LaMn2SiN [Cmcm, No. 63] was studied in PET-OMat-S (machine-learned potential) (remark: not the ground state), where its volume per atom equals 15 Å^3/atom.
Ti3WO8 [P2, No. 3] was studied in PBEsol, where its volume per atom equals 11 Å^3/atom.
La2Pd2ZnSn [Pmc21, No. 26] was studied in HSEsol, where its volume per atom equals 22 Å^3/atom.
Within PBEsol, Ti3Ga2 [C2/m, No. 12] is found to have a volume per atom of 16 Å^3/atom.
Within PET-OMat-S (machine-learned potential), MgY4Zn2Al [R-3m] is found to have a volume per atom of 24 Å^3/atom.
Within HSE06, In2Ga2S5Se [C2, No. 5] is found to have a volume per atom of 21 Å^3/atom.
Within SevenNet-l3i5 (machine-learned potential), Mn3B4 [Immm, No. 71] is found to have a volume per atom of 8 Å^3/atom. In experiments on Mn3B4 (Immm), the volume is 8.24 Å³/atom (diffraction).
La2Sc2Sb2P [I4/mmm] was studied in PBEsol, where its volume per atom equals 27 Å^3/atom.
Within PBEsol, FeSn4 [P4/mcc, No. 124] is found to have a volume per atom of 22 Å^3/atom.
Pt4Cu5Ge [P-1, No. 2] was studied in PBEsol, where its volume per atom equals 13 Å^3/atom.
U2AsN2 [P-3m1, No. 164] was studied in MACE-MPA-0 (machine-learned potential), where its volume per atom equals 17 Å^3/atom.
Within MACE-MPA-0 (machine-learned potential), Li6UO6 [R-3m] is found to have a volume per atom of 12 Å^3/atom. In experiments on it, the volume is 11.35 Å³/atom (diffraction).
Hf3WC4 [C2/m] was studied in PBEsol, where its volume per atom equals 12 Å^3/atom.
Within rigid-ion Morse (force field), clinopyroxene MnGeO3 (remark: not the ground state) is found to have a volume per atom of 12 Å^3/atom. In the lab, MnGeO3 (Pbca) shows a volume of 12.20 Å³/atom (diffraction).
Within rev-vdW-DF2, Hf2Te3SCl4 [Cm, No. 8] is found to have a volume per atom of 27 Å^3/atom.
Nb6MoMn [Cmmm] was studied in SevenNet-0 (machine-learned potential), where its volume per atom equals 17 Å^3/atom.
Within PET-OMAD-S (machine-learned potential), Al6AsN5 [P31m, No. 157] is found to have a volume per atom of 12 Å^3/atom.
Within r²SCAN, InAl3As3P [Pm, No. 6] is found to have a volume per atom of 23 Å^3/atom.
Within PBEsol, HfTiCoIn [P4mm, No. 99] is found to have a volume per atom of 17 Å^3/atom.
MnO2 [Fd-3m, No. 227] was studied in r²SCAN (remark: not the ground state), where its volume per atom equals 11 Å^3/atom. When MnO2 (P42/mnm) is measured, the volume is 9.24 Å³/atom (diffraction).
Si5Ge3Sn2 [Cm, No. 8] was studied in PBEsol, where its volume per atom equals 23 Å^3/atom.
Ba3Bi2S8 [P-3m1, No. 164] was studied in MS1, where its volume per atom equals 31 Å^3/atom.
Sb2OSSe [C2/m, No. 12] was studied in r2SCAN+D3(BJ), where its volume per atom equals 23 Å^3/atom.
Rb2MgFeH6 [P-3m1, No. 164] was studied in LDA, where its volume per atom equals 14 Å^3/atom.